DFT-HSE06 run on In2AlSb3 (Cm), (010) surface, 5.8 Å film finished: calculated band gap = 0.00 eV
DFT-PBEsol run on Hf8Co4CuRh3 (I4/mmm) finished: calculated band gap = 0.00 eV
DFT-PBEsol run on NdTlS2 (R-3m, no. 166), (11-20) slab, thickness t = 4.1 Å (remark: doubtful) finished: calculated band gap = 0.26 eV
HSE12s run on Sc4RhPt2Zn (R-3m, no. 166), (10-10) slab, thickness t = 4.0 Å finished: calculated band gap = 0.00 eV
DFT-HSE06 run on WCo2Ni, film with its surfaces parallel to the (100) planes, t_film ≈ 9 Å, surface ∥ parent {110}_tet, Fe replacing the outermost Co finished: calculated band gap = 0.00 eV
DFT-HSE06 run on MgYAlGe2 (P3m1, no. 156) finished: calculated band gap = 0.00 eV
DFT-r2SCAN run on HfAgZn (P-6m2, no. 187), (11-20) slab, thickness t = 6.8 Å finished: calculated band gap = 0.00 eV
DFT-PBEsol run on ordered Rb0.5Na2.5As (Immm, no. 71), (010) slab, thickness t = 8.9 Å finished: calculated band gap = 0.20 eV
DFT-HSE06 run on Sc4RuCo (I422, no. 97), (100) slab, thickness t = 9.4 Å finished: calculated band gap = 0.00 eV
HSE12 run on Mg6In8Ga (R-3, no. 148), (0001) slab, thickness t = 12.2 Å finished: calculated band gap = 0.00 eV
HSE03 run on FeMoO4Cl (P4/nmm), sheet, 2 layers (remark: not the ground state) finished: calculated band gap = 2.58 eV
HSE12s run on ZnSnBi2 (I-42d, no. 122) finished: calculated band gap = 0.00 eV
HISS run on KInS (Cmcm, no. 63), (001) slab, thickness t = 15.0 Å finished: calculated band gap = 1.04 eV
GW (G0W0 from r2SCAN) run on SrTe (P63/mmc, no. 194), (10-10) slab, thickness t = 11.9 Å finished: calculated band gap = 3.60 eV; vs observed: bulk SrTe (Fm-3m): smallest direct gap = 3.6 eV (optical spectroscopy)
PBEsol+DMFT run on V5MnRu6 (Cmmm, no. 65), (010) slab, thickness t = 6.3 Å (remark: not the ground state) finished: calculated band gap = 0.00 eV
DFT-r2SCAN run on CaZnAs (C2/m), (110) surface, 11.6 Å film finished: calculated band gap = 0.32 eV
r2SCAN+rVV10 run on Ta4Nb4Pb (Imm2, no. 44) finished: calculated band gap = 0.00 eV
DFT-HSE06 run on LiB6C (Amm2, no. 38) finished: calculated band gap = 2.25 eV
vdW-DF3-opt1 run on Pt2Cu, (001) film, about 11 Å thick finished: calculated band gap = 0.00 eV
WC run on SrZnRhSn2 (P4/nmm, no. 129), (100) slab, thickness t = 9.1 Å finished: calculated band gap = 0.00 eV
DFT-r2SCAN run on Mn4CuO8 (C2/m, no. 12), (100) slab, thickness t = 11.3 Å finished: calculated band gap = 0.00 eV
WC run on Mo4Rh5Zn (P4/mmm, no. 123), (110) slab, thickness t = 5.8 Å finished: calculated band gap = 0.00 eV
DFT-PBEsol run on Ta5Ru6Pt (Immm, no. 71), (001) slab, thickness t = 19.0 Å finished: calculated band gap = 0.00 eV
DFT-HSE06 run on Cu2CdSiS3Se (Cm, no. 8) finished: calculated band gap = 2.09 eV
DFT-r2SCAN run on CaAu5GaGe (Imm2, no. 44) finished: calculated band gap = 0.00 eV
BLYP run on HfNi3Zn2 (P-3m1, no. 164) finished: calculated band gap = 0.00 eV
vdW-DF3-opt1 run on InBi (P4/nmm, no. 129), (101) slab, thickness t = 6.9 Å finished: calculated band gap = 0.00 eV
DFT-HSE06 run on Ir3Co (Imm2, no. 44), (100) slab, thickness t = 8.1 Å finished: calculated band gap = 0.00 eV
HSE06+D3(BJ) run on NiSeS (R-3m, no. 166) finished: calculated band gap = 0.00 eV
HISS+SOC run on La2NiCuGe2 (P-6m2), (11-20) surface, 6.2 Å film finished: calculated band gap = 0.00 eV
DFT-HSE06 run on Rh2Si (Pnma, no. 62) finished: calculated band gap = 0.00 eV
HSE06+D3 run on Pd3V2S8 (P-3m1, no. 164), ultrathin sheet, number of layers: 1 finished: calculated band gap = 2.78 eV